First-principles data

Calculations on ordered In₀.₅Ga₀.₅N (space group P3m1, #156) with vdW-DF-cx yield an average volume per atom of 13 Å^3/atom. Calculations on SiGe (space group I-4m2) with DFT (PBE) yield an average volume per atom of 17 Å^3/atom. Calculations on B2 CoGa (space group Pm-3m) (-1.2% uniaxial strain along [110]) with AM05 yield an average volume per atom of 11 Å^3/atom. When unstrained CoGa (Pm-3m) is measured, the volume is 11.98 Å³/atom (diffraction). Calculations on rutile SnO2 (space group P42/mnm) (+1.2% biaxial strain in the (001) plane) with PET-OMat-S+D3(BJ) (machine-learned potential) yield an average volume per atom of 13 Å^3/atom. In the lab, unstrained SnO2 (P42/mnm) shows a volume of 11.91 Å³/atom (diffraction). Calculations on Hf3VO8 (space group Pmmm) with DFT (PBEsol) yield an average volume per atom of 10 Å^3/atom. With MACE-MPA-0 (machine-learned potential), we obtain for Ti2CuAl (space group Cmmm) (at 6 GPa) an average volume per atom of 15 Å^3/atom. With DFT (PBEsol), we obtain for CsCl-type PdAl an average volume per atom of 14 Å^3/atom. Calculations on magnesia (space group P4₂/mnm, #136) with DFT (PBEsol) yield an average volume per atom of 12 Å^3/atom. When MgO (Fm-3m) is measured, the volume is 9.34 Å³/atom (diffraction). Calculations on D03 Ni₃Sn with DFT-LDA yield an average volume per atom of 12 Å^3/atom. As measured, it has a volume of 13.37 Å³/atom (diffraction). With PET-OMat-S (machine-learned potential), we obtain for TiNi15Al4 (space group P4/mmm) (+1.5% biaxial strain in the (110) plane) an average volume per atom of 12 Å^3/atom. With r2SCAN meta-GGA, we obtain for CaIn₂ (space group P6₃/mmc, #194) an average volume per atom of 27 Å^3/atom. Calculations on HfPbCSn (space group P3m1) with r2SCAN meta-GGA yield an average volume per atom of 22 Å^3/atom. Calculations on GeHf₅N₈ (space group I-4, #82) with DFT (PBE) yield an average volume per atom of 15 Å^3/atom. With PBE+D3(BJ), we obtain for MoSTe (space group R3m) an average volume per atom of 20 Å^3/atom. Calculations on Ba2ZrTiO6 (space group P4/mmm) (-2% uniaxial strain along [110]) with DFT (PBE) yield an average volume per atom of 14 Å^3/atom. Calculations on PbSiC₂ (space group P3m1, #156) (ordered P3m1 structure with 25% unlike-atom pairs) with PET-OMat-S (machine-learned potential) yield an average volume per atom of 14 Å^3/atom.